Calculated properties

Calculations on Eu2AlF7 (space group P21/c) with GGA-PBE yield a volume per atom of 16.1 A^3/atom. As measured, Na5In2Te6 (Cmc21) has a volume of 31.40 Å³/atom (diffraction). Calculations on orthorhombic Na5In2Te6 (space group Cmc21) with r2SCAN+rVV10 yield a volume per atom of 30.9 A^3/atom. Calculations on Rb2AuRhCl6 (space group Fm-3m) with r2SCAN+rVV10 yield a volume per atom of 24.7 A^3/atom. Calculations on tetragonal Mn2Ir3 (space group I4/mmm) with r²SCAN yield a volume per atom of 13.7 A^3/atom. As measured, Cs2TeCl6 (Fm-3m) has a volume of 31.65 Å³/atom (diffraction). Calculations on vacancy-ordered double perovskite Cs2TeCl6 with r2SCAN+rVV10 yield a volume per atom of 31.0 A^3/atom. Calculations on monoclinic KBCl4 (space group Cc) with GGA-PBE yield a volume per atom of 29.5 A^3/atom. Calculations on K4EuMgTe4 (space group I222) with GGA-PBE yield a volume per atom of 42.6 A^3/atom. With GGA-PBE, we obtain for hexagonal CePtIn (space group P-62m) a volume per atom of 23.0 A^3/atom. Calculations on monoclinic Cs2FeCrS4 (space group C2) with r2SCAN+rVV10 yield a volume per atom of 28.9 A^3/atom. With r²SCAN, we obtain for tetragonal Ti4FeSi3 (space group I4/mcm) a volume per atom of 14.3 A^3/atom. Calculations on tetragonal LaCoAl3 (space group I4mm) with r²SCAN yield a volume per atom of 19.4 A^3/atom. Calculations on rhombohedral Sr2BiI2 (space group R-3m) with r2SCAN+D3 yield a volume per atom of 42.3 A^3/atom. With r²SCAN, we obtain for cubic PaTc2Sn (space group Fm-3m) a volume per atom of 18.6 A^3/atom. Measurements on CsCu2Br3 (Cmcm) find a volume of 29.52 Å³/atom (diffraction). Calculations on orthorhombic CsCu2Br3 (space group Cmcm) with r2SCAN+rVV10 yield a volume per atom of 27.9 A^3/atom. With r²SCAN, we obtain for cubic TiAuAl (space group F-43m) a volume per atom of 18.6 A^3/atom. With r²SCAN, we obtain for NaSi2BO6 (space group C2) a volume per atom of 8.7 A^3/atom. Calculations on rhombohedral K2Ni2(SeO3)3 (space group R3m) with r²SCAN yield a volume per atom of 14.2 A^3/atom. With r²SCAN, we obtain for monoclinic CaIrO4 (space group P21/c) a volume per atom of 12.6 A^3/atom. Calculations on CoPd3Sn4 (space group Pm) with r²SCAN yield a volume per atom of 18.9 A^3/atom. Calculations on monoclinic NaCa2ReH6 (space group P21/c) with r²SCAN yield a volume per atom of 10.8 A^3/atom. Experimentally, CsAuI3 (I4/mmm) has a volume of 41.49 Å³/atom (297 K, diffraction). Calculations on CsAuI3 (space group C2/m) with HSEsol yield a volume per atom of 42.8 A^3/atom. Calculations on tetragonal W2Pt6In2P (space group P4/mmm) (spin polarisation off) with r²SCAN yield a volume per atom of 16.1 A^3/atom. With r2SCAN+D4, we obtain for rhombohedral (PBr3)(P4O9) (space group R3m) a volume per atom of 19.8 A^3/atom. With GGA-PBE, we obtain for orthorhombic NaZrSiN3 (space group Cmcm) a volume per atom of 14.1 A^3/atom. Calculations on BaPbLaI7 (space group C2/m) with r²SCAN yield a volume per atom of 68.6 A^3/atom. With r²SCAN, we obtain for monoclinic LiGaH4 (space group Cc) (spin polarisation off) a volume per atom of 14.3 A^3/atom. Calculations on tetragonal Ba2Bi2Nb3O12 (space group I4/mmm) with r²SCAN yield a volume per atom of 14.0 A^3/atom. Calculations on orthorhombic Rb2NaIrO5 (space group Fmm2) with r²SCAN yield a volume per atom of 17.7 A^3/atom. As measured, AgBiTe2 (P-3m1) has a volume of 29.89 Å³/atom (diffraction). Calculations on AgBiTe2 (space group Fd-3m) with r²SCAN yield a volume per atom of 29.7 A^3/atom. Calculations on monoclinic KSbS2 (space group C2/c) with HSE06+D3 yield a volume per atom of 26.9 A^3/atom. Calculations on MgCd2TeO6 (space group R3) with r2SCANh yield a volume per atom of 12.2 A^3/atom. With r²SCAN, we obtain for orthorhombic ThOF2 (space group Pnma) a volume per atom of 14.0 A^3/atom.